Computed values

PBEsol run on intermetallic La₂LuSn₂ [Immm] finished: formation energy = -0.70 eV/atom
LDA run on NiCu₄S₅ (nickel copper sulfide) [I-4] finished: density of states within about 0.2 eV of the Fermi level = 0.813 states/eV per atom
r2SCAN run on intermetallic TaNb₂Mo₃ [P2/m], -1.5% equibiaxial strain in (001), other strain components zero finished: density of states within about 0.2 eV of the Fermi level = 0.611 states/eV per atom, energy relative to the unstrained cell = 12.98 meV/atom, mean in-plane stress, positive in tension = -8.094 GPa
DD-RSH-CAM run on C₂₀H₁₄S₂ [P2₁/c], at p = 3 GPa finished: computed smallest direct gap = 2.161 eV
HSE06 run on BiVF₆ (bismuth vanadium fluoride) [R-3] (remark: doubtful: two programs disagree under PBEsol) finished: volume = 17.3 Å³/atom
LAK run on matlockite-type PbFBr (remark: doubtful: it includes the strain energy of another functional's geometry) finished: energy relative to the Cmcm structure = -54.20 meV/atom
OFR2 run on D022 VPt3 [I4/mmm] finished: volume = 14.5 Å³/atom [experiment: volume 14.36 Å³/atom (diffraction)]
SevenNet-l3i5 (machine-learned potential) run on Zr6RuCd2 [P-62m] finished: shear modulus (Hill average) = 10.20 GPa, Young's modulus (Hill average) = 29.32 GPa, elastic constant C11 = 88.58 GPa, elastic constant C12 = 81.83 GPa, elastic constant C13 = 63.69 GPa, elastic constant C33 = 105.7 GPa
PBEsol run on AlInIr₂Ti₂Mg₂ [P-4m2], -1% biaxial strain parallel to (001) finished: volume = 15.5 Å³/atom
r2SCAN run on PbMnWO6 [P312], spins up-up-down-down finished: magnetic moment = 0.00 μB/atom
r2SCAN run on intermetallic TiMoCo₄Ag₂ [P-4m2] finished: density of states within about 0.2 eV of the Fermi level = 0.482 states/eV per atom
PBEsol run on intermetallic CoAuAgSn₂ [P3m1], FM ordering finished: density of states within about 0.4 eV of the Fermi level = 0.459 states/eV per atom, largest spin moment on one atom = 0.053 μB
PBEsol run on intermetallic Pt₅PdCo₆ [Immm] finished: volume = 12.9 Å³/atom
MS-PBEl run on Fe2Co4AlIn [P4/nmm] finished: density of states within about 0.4 eV of the Fermi level = 0.490 states/eV per atom, spin polarisation near the Fermi level = -10.96 %, largest spin moment on one atom = 2.905 μB
HSEsol run on Hf₃Si₅C₈ [P3m1] finished: computed smallest direct gap = 1.871 eV
TASK run on Ga₄TeSe₃ [Cm] finished: computed smallest direct gap = 1.870 eV
PET-MAD-S 1.6 (machine-learned potential) run on CdKFBrCl [Pm], 57% unlike-species pairs, Pm ordering finished: volume = 26.7 Å³/atom
r2SCAN run on K₃SbO₄ [P-43n], -4.5% equibiaxial strain in (001), other strain components zero (remark: doubtful) finished: hole mass (harmonic mean over directions) = 4.556 m_e
HSE06 run on intermetallic MgZnLa₂In₂ [Cmme] (remark: doubtful: it includes the strain energy of another functional's geometry) finished: formation energy = -0.43 eV/atom
CHGNet 0.3.0 (machine-learned potential) run on chalcopyrite CdGeP2 [I-42d], +1.5% biaxial strain in the (001) plane finished: energy relative to the unstrained cell = 0.685 meV/atom, mean in-plane stress, positive in tension = 0.282 GPa
MACE-MPA-0 (machine-learned potential) run on intermetallic MnRu₂Zn [R-3m] finished: formation energy = 0.01 eV/atom
MACE-MPA-0 (machine-learned potential) run on intermetallic TiPd₃ [Pmmn], +3% biaxial strain parallel to (001) finished: energy relative to the unstrained cell = 21.00 meV/atom, mean in-plane stress, positive in tension = 6.946 GPa
r2SCAN run on ZrW₂AlC₂ (zirconium tungsten aluminum carbide) [P6₃/mmc], in the TiW₂AlC₂ lattice finished: mean distance to the nearest neighbour = 2.220 Å, mean distance from the Zr site to its 6 nearest neighbours = 2.243 Å
AK13 run on LuAlTa₂O₈ (lutetium aluminum tantalum oxide) [P2] finished: onset of strong absorption (10 per μm) = 4.814 eV, reflectance at 589 nm = 12.93 %, refractive index at 589 nm = 2.123, extinction coefficient at 589 nm = 0.000, refractive index at 193 nm = 1.884, extinction coefficient at 193 nm = 1.125
PET-MAD-S 1.6 (machine-learned potential) run on intermetallic Pd₇Hg [Fm-3m] finished: longitudinal speed of sound in a polycrystal = 4.127 km/s, transverse speed of sound in a polycrystal = 1.833 km/s, elastic Debye temperature = 247.0 K
vdW-DF-C09 run on Cu₂MnHfS₄ (copper manganese hafnium sulfide) [I-42m], +2% equibiaxial strain in (010), other strain components zero finished: largest spin moment on one atom = 4.333 μB
r2SCAN run on YGaCO [R-3m] finished: density = 5.664 g/cm³, mean distance to the nearest neighbour = 2.096 Å, lattice constant a = 3.476 Å, lattice constant c = 31.38 Å, mean distance from the Ga site to its first shell of neighbours = 1.930 Å
vdW-DF2 run on RuSb (ruthenium antimonide) [Pnma] finished: density of states within about 0.2 eV of the Fermi level = 0.989 states/eV per atom
r2SCAN run on Ni₄S (nickel sulfide) [I-42m], in the Pd₄S lattice finished: magnetic moment = 0.41 μB/atom
HISS run on carbon disulfide [P4₂/mnm], at p = 0.5 GPa finished: electron effective mass = 0.90 m_e
PET-OMat-S (machine-learned potential) run on intermetallic La₄Pt₃Zn [Pmm2] finished: formation energy = -0.96 eV/atom
PBEsol run on RhAu3Cu4 [I4/mmm] finished: density of states within about 0.2 eV of the Fermi level = 0.370 states/eV per atom, shear modulus (Hill average) = 51.22 GPa, Young's modulus (Hill average) = 140.6 GPa, elastic constant C11 = 257.5 GPa, elastic constant C12 = 127.5 GPa, elastic constant C13 = 174.2 GPa